Calculated properties

[LDA] anatase TiO2 (I41/amd): atomic volume = 11.0 Å³ per atom [measured: volume 11.17 Å³/atom (diffraction)]